Calculated properties

Sc2TiZnC [P4/mmm] / MACE-MPA-0 (machine-learned potential) / volume 16.8 Å³ per atom
ScPd2Ga [P4/mmm] / PET-OMAD-S (machine-learned potential) / volume 15.9 Å³ per atom; vs lab value: ScPd2Ga (Fm-3m): volume = 15.97 Å³/atom (diffraction)